Computed values

CoPdAgIn [Pmmm] / DFT (r2SCAN) (remark: without LO-TO splitting) / ω_max(Γ): 196 1/cm
Ca2Cu4Te3Se [Cm, No. 8] / DFT (r2SCAN) (remark: without LO-TO splitting) / ω_max(Γ): 202 1/cm
Ag5Li [Pmmm] / hybrid DFT (HSE06) (remark: without LO-TO splitting) / ω_max(Γ): 303 1/cm
Cs4Ca2Te3S [Cm, No. 8] / DFT (r2SCAN) (remark: without LO-TO splitting) / ω_max(Γ): 278 1/cm
Mg2Zn2SnPbO8 [C2/m, No. 12] / SevenNet-l3i5 (machine-learned potential) (remark: without LO-TO splitting) / ω_max(Γ): 581 1/cm
Lu3InS6 [R3, No. 146], in the Y3InS6 lattice / DFT (r2SCAN) (remark: without LO-TO splitting) / ω_max(Γ): 315 1/cm
LuPd2Sn [Fm-3m], +1.5% shear strain between [001] and [110] / hybrid DFT (HSE06) (remark: without LO-TO splitting) / ω_max(Γ): 140 1/cm
HfTiAu2 [P4mm, No. 99] / MACE-MPA-0 (machine-learned potential) (remark: without LO-TO splitting) / ω_max(Γ): 248 1/cm
CdSnO3 [Cmcm], on the lattice of SrSnO3 / DFT (PBEsol) (remark: without LO-TO splitting) / ω_max(Γ): 580 1/cm
Fe2CrCSn [P4/mmm, No. 123], +1.5% [001] uniaxial strain / DFT (r2SCAN) (remark: without LO-TO splitting) / ω_max(Γ): 595 1/cm
RuCuGa2 [P4/mmm, No. 123] / DFT (PBEsol) (remark: without LO-TO splitting) / ω_max(Γ): 248 1/cm
CaGa2As2O7 [R32, No. 155] / hybrid DFT (HSE06) (remark: without LO-TO splitting) / ω_max(Γ): 954 1/cm
CdTl4P4S [R3m, No. 160], in the CdIn4P4S lattice / DFT (PBEsol) (remark: without LO-TO splitting) / ω_max(Γ): 328 1/cm
BaSr2Sb2 [P-3m1, No. 164] / hybrid DFT (HSE06) (remark: without LO-TO splitting) / ω_max(Γ): 135 1/cm
Na3TeF [Pm-3m, No. 221], (001) in-plane biaxial strain of -2.4%, no out-of-plane cell relaxation / WC (remark: without LO-TO splitting) / ω_max(Γ): 291 1/cm
TiMoGe2Si2 [Amm2], -2% uniaxial strain along [001] / DFT (r2SCAN) (remark: without LO-TO splitting) / ω_max(Γ): 340 1/cm
Al3As2Sb [Cmc21] / DFT (r2SCAN) (remark: without LO-TO splitting) / ω_max(Γ): 370 1/cm
Mg3Pt2Au [P4/mmm], +1.5% biaxial strain in the (110) plane, other dimensions held / PET-OMAD-S (machine-learned potential) (remark: without LO-TO splitting) / ω_max(Γ): 293 1/cm
AlBP2 [R3m, No. 160] / DFT (r2SCAN) (remark: without LO-TO splitting) / ω_max(Γ): 712 1/cm
Ba2RuInO6 [Fm-3m], +1% biaxial strain in the (111) plane / SevenNet-0 (machine-learned potential) (remark: not the ground state; without LO-TO splitting) / ω_max(Γ): 690 1/cm
GaO [Immm, No. 71] / DFT (PBEsol) (remark: without LO-TO splitting) / ω_max(Γ): 561 1/cm
BaLaCuO4 [I4mm, No. 107], +2% biaxial strain parallel to (001) / DFT (r2SCAN) (remark: without LO-TO splitting) / ω_max(Γ): 512 1/cm
CdZnSi2As4 [I-4, No. 82], (100) in-plane biaxial strain of +2%, no out-of-plane cell relaxation / PBE0 (remark: without LO-TO splitting) / ω_max(Γ): 383 1/cm
Li2MgSnSe3S [P1, No. 1] / DFT (PBEsol) (remark: without LO-TO splitting) / ω_max(Γ): 376 1/cm
ScSi2NbO8 [I-4, No. 82] / DFT (PBEsol) (remark: without LO-TO splitting) / ω_max(Γ): 874 1/cm
Hf2AlO [P63/mmc] / MACE-MPA-0 (machine-learned potential) (remark: without LO-TO splitting) / ω_max(Γ): 325 1/cm
BeAg2TiSe4 [I-4, No. 82] / DFT (PBEsol) (remark: without LO-TO splitting) / ω_max(Γ): 458 1/cm
BaSr2ZrAl2O9 [P-3m1] / DFT (r2SCAN) (remark: without LO-TO splitting) / ω_max(Γ): 775 1/cm
SrCaPb2TeS3 [Pm] / DFT (r2SCAN) (remark: without LO-TO splitting) / ω_max(Γ): 228 1/cm
Ga3Al5 [Cmmm, No. 65] / DFT (PBEsol) (remark: without LO-TO splitting) / ω_max(Γ): 298 1/cm
In5GaP5As [P3m1] / PET-OMat-S (machine-learned potential) (remark: without LO-TO splitting) / ω_max(Γ): 339 1/cm
infinite-layer SrCuO2 [P4/mmm], +6.75% shear strain between [110] and [001] / vdW-DF-cx (remark: without LO-TO splitting) / ω_max(Γ): 513 1/cm [lab value: unstrained SrCuO2 (Cmcm): highest zone-centre phonon = 580 cm⁻¹ (single crystal, polarized far-infrared reflectivity fit)]